Simulation summary

We ran MACE-MPA-0+D3(BJ) (machine-learned potential) on alpha-Bi2SeO5 (under +5.4% shear between [001] and [100]) and found that its strain energy is 4.124 meV atom⁻¹ and its shear stress is 1.516 GPa.
When SC16 GaAs (space group Pa-3) (-4.5% uniaxial strain along [111]) is calculated with rSCAN, the volume is 20.7 A^3/atom. In experiments on unstrained GaAs (F-43m), the volume is 22.59 Å³/atom (diffraction).
When CoPtNiSi3 (space group #25) (uniaxial strain ε = -2.4% along [100]) is calculated with PBEsol+DMFT, the largest long-lived d-shell local moment in the paramagnetic state is 0.098 Bohr magnetons, the instantaneous d-shell moment (maximum over sites) is 1.315 Bohr magnetons and the QP mass enhancement is 1.130.
We ran PET-OMAD-S (machine-learned potential) on GaBN2 (space group R3m) and found that its lowest Γ-point phonon frequency excluding acoustic modes (imaginary reported as negative) is 260.7 cm⁻¹.
When BaCaGeS4 (space group #11) (-3% [100] uniaxial strain, lateral dimensions fixed) is calculated with evGW0@PBEsol, the theoretical minimum direct energy gap is 4.345 eV.
When LiZn2GaS4 (space group #121) (-2.4% (100) biaxial strain) is calculated with PBEsol, the theoretical band gap is 2.53 eV.
When In2S3 (space group #9) (-4.5% [010] uniaxial strain, lateral dimensions fixed) is calculated with r2SCAN, the orientationally averaged effective hole mass (harmonic average) is 0.811 m_0, the strain energy is 8.203 meV atom⁻¹ and the uniaxial tensile stress (negative in compression) is -2.263 GPa.
We ran vdW-DF-cx on Pd3NiCu2 (space group P4/mmm) and found that its volume is 13.0 A^3/atom.